Task: estimate the DFT-LDA result for BaPtWO6 (P312) (remark: doubtful: it includes the strain energy of another functional's geometry).
Answer: energy of formation -2.2 eV per atom

Q: What does HSEsol give for InGa3N3As (P3m1)?
A: The computed band gap is 0.0 eV.

Q: What does HSE give for Heusler VRu2Ga?
A: The computed band gap is 0.0 eV.

Task: estimate the CHGNet 0.3.0 (machine-learned potential) result for AgPd (P4/mmm) (3/3 superlattice).
Answer: volume 17 Å³ per atom

Q: What does PET-OMAD-S (machine-learned potential) give for In2SSe2 (Cc)?
A: The energy of formation is -0.5 eV per atom.

Q: What does GGA-PBEsol give for CsLiTeBr4Cl2 (C2)?
A: The computed band gap is 2.7 eV.

Task: estimate the r²SCAN result for MgCd2CuO4 (R3m).
Answer: net moment 0.1 μB per atom

Task: estimate the DFT-LDA result for Sc3C2 (P-3m1) (at p = 15 GPa).
Answer: density of states within about 0.2 eV of the Fermi level 0.353 states/eV per atom

Task: estimate the r²SCAN result for BaFeO3 (Pm-3m) ((001)-plane biaxial strain: -0.75%).
Answer: computed band gap 0.0 eV

Q: What does SevenNet-0 (machine-learned potential) give for CsRb3TeSe (I212121)?
A: The volume is 51 Å³ per atom.

Task: estimate the PBEsol on HSE06 bands with spin–orbit coupling result for AlSiS (R-3m) ((0001)-plane biaxial strain: +1.5%).
Answer: electron mobility at 300 K (in the strained plane, on average) 64.02 cm²/(V s), hole mobility at 300 K (mean over directions) 81.30 cm²/(V s) and hole mobility at 300 K (in the strained plane, on average) 121.9 cm²/(V s)

Q: What does HSE give for ScO2 (C2/m) (remark: doubtful: it includes the strain energy of another functional's geometry)?
A: The energy of formation is -3.1 eV per atom.

Q: What does r²SCAN give for CdZn2In2O6 (R3m) (at 5 GPa)?
A: The volume is 13 Å³ per atom.

Q: What does GGA-PBEsol give for Rb2ScInBr6 (R3) (constrained to the K2ScInBr6 lattice) (remark: without LO-TO splitting)?
A: The top optical phonon is 226 cm⁻¹.

Task: estimate the EAM (force field) result for Ni5Ag (P4/mmm).
Answer: volume 12 Å³ per atom

Task: estimate the GGA-PBEsol result for VCu (P21/m).
Answer: volume 12 Å³ per atom

Q: What does r²SCAN give for TaBiO5 (C2/c) (remark: without LO-TO splitting)?
A: The top optical phonon is 912 cm⁻¹.

Q: What does SevenNet-0 (machine-learned potential) give for LiCa4Ga3N6 (Im-3m)?
A: The longitudinal speed of sound in a polycrystal is 4.400 km/s, the transverse speed of sound in a polycrystal is 2.130 km/s and the elastic Debye temperature is 281.4 K.

Q: What does GGA-PBEsol give for hcp Mg (P63/mmc) (-2.4% uniaxial strain parallel to [11-20])?
A: The computed band gap is 0.0 eV.
Measurements on unstrained Mg (P63/mmc) find a band gap of 0 eV (a metal, no gap).

Task: estimate the r²SCAN result for HfHgSe2 (P3m1) (remark: without LO-TO splitting).
Answer: top optical phonon 226 cm⁻¹

Task: estimate the PET-OMAD-S (machine-learned potential) result for LiLaSe2 (P-3m1).
Answer: shear modulus (Hill average) 10.11 GPa, Young's modulus (Hill average) 27.23 GPa, elastic constant C11 57.24 GPa, elastic constant C12 29.12 GPa, elastic constant C13 9.14 GPa and elastic constant C33 58.53 GPa

Task: estimate the MS-PBEl result for Mg3Sc3Au2 (P-62m).
Answer: volume 22 Å³ per atom

Q: What does GGA-PBEsol give for Sc2HfCdC (P4/mmm)?
A: The volume is 18 Å³ per atom.

Q: What does GGA-PBEsol give for Mg2Hg4Se5S (Cm)?
A: The lowest optical phonon at the zone centre (negative if imaginary) is 22.94 cm⁻¹.